Computed values

Task: estimate the PBEsol result for tetragonal Mo5RuAl2 (space group P-4m2).
Answer: cell parameter a 4.891 Å, unit-cell parameter c 4.916 Å, mass per unit volume 8.964 g/cm3, mean nearest-neighbor separation 2.511 Å, shortest Al nearest-neighbour distance 2.717 Å and longest center-to-vertex distance in the Al coordination polyhedron 2.759 Å

Q: What does PBEsol give for trigonal AlGa3N4 (space group P3m1)?
A: The cell parameter a is 3.165 Å, the unit-cell parameter c is 10.28 Å, the mass per unit volume is 5.440 g/cm3, the mean nearest-neighbor separation is 1.925 Å, the shortest Ga nearest-neighbour distance is 1.937 Å and the longest center-to-vertex distance in the Ga coordination polyhedron is 1.959 Å.

Task: estimate the PBEsol result for In3GaP4 (space group Pmmm).
Answer: cell parameter a 3.787 Å, unit-cell edge length b 3.805 Å, unit-cell parameter c 11.07 Å, mass per unit volume 5.603 g/cm3 and mean nearest-neighbor separation 2.702 Å

Q: What does PBEsol give for rhombohedral Fe2CoNi (space group R-3m)?
A: The cell parameter a is 2.475 Å, the unit-cell parameter c is 24.30 Å, the mass per unit volume is 8.860 g/cm3 and the mean nearest-neighbor separation is 2.475 Å.

In experiments on InTe (I4/mcm), a = 8.437, c = 7.139 Å (TlSe type, tetragonal) and the density is 6.29 g/cm³ (tetragonal).
Task: estimate the PBEsol result for tetragonal InTe (space group I4/mcm).
Answer: cell parameter a 8.294 Å, unit-cell parameter c 7.083 Å, mass per unit volume 6.609 g/cm3 and mean nearest-neighbor separation 3.001 Å

Q: What does r2SCAN give for ZrTi3O8 (space group P-4m2) (-1.2% biaxial strain in the (110) plane)?
A: The cell parameter a is 3.846 Å, the unit-cell parameter c is 9.775 Å, the mass per unit volume is 4.168 g/cm3, the mean nearest-neighbor separation is 1.965 Å, the shortest Ti nearest-neighbour distance is 1.953 Å and the longest center-to-vertex distance in the Ti coordination polyhedron is 1.983 Å.

Experimentally, unstrained PbSe (clausthalite, Fm-3m) has a density of 8.1 g/cm³ (288 K). Experimentally, unstrained PbSe (halite, Fm-3m) has a = 6.124 Å (298 K).
Task: estimate the PBE result for rock-salt PbSe (space group Fm-3m) (-1% biaxial strain in the (111) plane).
Answer: cell parameter a 6.198 Å, mass per unit volume 7.986 g/cm3, mean nearest-neighbor separation 3.099 Å, shortest Se nearest-neighbour distance 3.099 Å, longest center-to-vertex distance in the Se coordination polyhedron 3.099 Å and out-of-plane strain ε_⊥ for the (111) orientation 1.004 %

Q: What does PBEsol give for monoclinic Ga3AlO6 (space group Cm)?
A: The cell parameter a is 12.20 Å, the unit-cell edge length b is 3.024 Å, the unit-cell parameter c is 5.767 Å, the mass per unit volume is 5.333 g/cm3, the mean nearest-neighbor separation is 1.837 Å and the conventional-cell β is 103.6 °.

When Zn3As2 (Pn-3m) at ambient pressure is measured, a = 5.81 Å (diffraction). When Zn3As2 (α, I41cd) at ambient pressure is measured, the density is 5.578 g/cm³.
Q: What does PBEsol give for cubic Zn3As2 (space group Pn-3m) (under 3 GPa)?
A: The cell parameter a is 5.758 Å, the mass per unit volume is 6.019 g/cm3, the mean nearest-neighbor separation is 2.493 Å, the shortest As nearest-neighbour distance is 2.493 Å, the longest center-to-vertex distance in the As coordination polyhedron is 2.493 Å and the relative volume change is -3.945 %.

Task: estimate the PBE result for orthorhombic Ca5Ni2Sb6 (space group Pbam).
Answer: cell parameter a 12.50 Å, unit-cell edge length b 13.60 Å and unit-cell parameter c 4.315 Å

Task: estimate the LDA result for monoclinic Ta3NbO10 (space group Pm).
Answer: cell parameter a 3.851 Å, unit-cell edge length b 3.807 Å, unit-cell parameter c 12.90 Å, mass per unit volume 6.989 g/cm3, mean nearest-neighbor separation 1.895 Å and conventional-cell β 90.09 °

In experiments on LuPO4 (I41/amd) at ambient pressure, the density is 6.53 g/cm³. In experiments on LuPO4 (zircon, I41/amd) at ambient pressure, a = 6.792, c = 5.954 Å.
Task: estimate the PBEsol result for xenotime-type LuPO4 (under 10 GPa).
Answer: cell parameter a 6.647 Å, unit-cell parameter c 5.883 Å, mass per unit volume 6.898 g/cm3, mean nearest-neighbor separation 1.643 Å, shortest O nearest-neighbour distance 1.534 Å and longest center-to-vertex distance in the O coordination polyhedron 1.534 Å